DFT results

Q: What does PW91 give for h-Al2Ti?
A: The calculated band gap is 0.00 eV.

Task: estimate the r²SCAN result for a 2D sheet of BiSbSe3 (R3m) (2 layers thick).
Answer: calculated band gap 0.56 eV

Task: estimate the PBEsol+D3(BJ)-ATM result for a (11-20) slab of ordered Ge0.75Si0.25 (R3m) (H-terminated 5.9 Å slab).
Answer: calculated band gap 1.39 eV

Q: What does LDA give for a 2D sheet of Hf3S5Te (Cm) (2 layers thick)?
A: The calculated band gap is 0.00 eV.

Q: What does HSE06@PBE give for a (11-20) slab of AsKMg (P6_3mc) (4.5 Å slab)?
A: The calculated band gap is 1.60 eV.

Task: estimate the PBEsol result for a (11-20) slab of CGeSi (P3m1) (6.7 Å slab).
Answer: calculated band gap 0.00 eV

Task: estimate the PBEsol result for a (001) slab of InO3Sc (C2/m) (13.1 Å slab).
Answer: calculated band gap 2.74 eV

Q: What does LDA give for a 2D sheet of ordered Sn0.5Ge0.5Se (Pmc2_1) (thickness 1 layer)?
A: The calculated band gap is 0.95 eV.

Q: What does HSE06@PBE give for GeSi2N4 (P21/m)?
A: The calculated band gap is 5.21 eV.

Task: estimate the r²SCAN result for AlB2MnV (C2/m).
Answer: calculated band gap 0.00 eV

Q: What does HSE06 give for a (001) slab of ordered Zr0.5Ti0.5O2 (P2/c) (12.7 Å slab)?
A: The calculated band gap is 3.81 eV.
In the lab, bulk Zr0.5Ti0.5O2 (alloy, Pbcn) shows a band gap of 3.65 eV (diffuse reflectance at room temperature).

Q: What does PBE give for a (001) slab of AgAsFe (P4/nmm) (6.0 Å slab) (remark: doubtful)?
A: The calculated band gap is 0.00 eV.

Task: estimate the HSE06@PBE result for a (10-10) slab of 4H-carborundum (H-terminated 10.7 Å slab).
Answer: calculated band gap 3.58 eV
Experimentally, bulk SiC (4H, P63mc) has a band gap of 3.2 eV (indirect).

Q: What does HSE06@PBE give for a (010) slab of Al2As2InP (Cm) (4.1 Å slab)?
A: The calculated band gap is 2.60 eV.

Task: estimate the PBEsol result for a (100) slab of AgAlCu (Imm2) (4.5 Å slab).
Answer: calculated band gap 0.00 eV

Task: estimate the HSEsol result for wurtzite CdO (P63mc).
Answer: calculated band gap 1.01 eV
Experiment gives CdO (Fm-3m) an optical gap of 2.29 eV (polycrystal, direct, Burstein-shifted, electron concentration 0.9 to 1.6e20 cm-3, photocurrent quantum yield spectra).

Task: estimate the PBE result for baddeleyite-type NNbO (P2_1/c).
Answer: calculated band gap 1.65 eV
Experiment gives NNbO (P21/c) a band gap of 2.1 eV (film).

Task: estimate the PBE result for a (10-10) slab of NiPtTe2 (P-3m1) (7.2 Å slab).
Answer: calculated band gap 0.00 eV

Task: estimate the HSEsol result for Al4Ga4GeO20Si3 (P1).
Answer: calculated band gap 5.25 eV

Task: estimate the PBEsol result for a (110) slab of CoCuNi (I4mm) (8.8 Å slab).
Answer: calculated band gap 0.00 eV

Task: estimate the LDA result for the (010) surface of ZnAsS (Pnma) (7.4 Å film).
Answer: calculated band gap 0.33 eV

Q: What does PBE+D3(BJ) give for a (10-10) slab of wurtzite aluminium arsenide (P6_3mc) (14.0 Å slab)?
A: The calculated band gap is 1.48 eV.
Measurements on bulk AlAs (F-43m) find a band gap of 2.16 eV.

Task: estimate the PBE result for a (11-20) slab of BiPd (P6_3/mmc) (8.5 Å slab).
Answer: calculated band gap 0.00 eV
Experimentally, bulk BiPd (orthorhombic, Cmc21) has a band gap of 0 eV (a metal, no gap).

Task: estimate the HSE06@PBE result for HfSnO4 (Cmmm).
Answer: calculated band gap 3.92 eV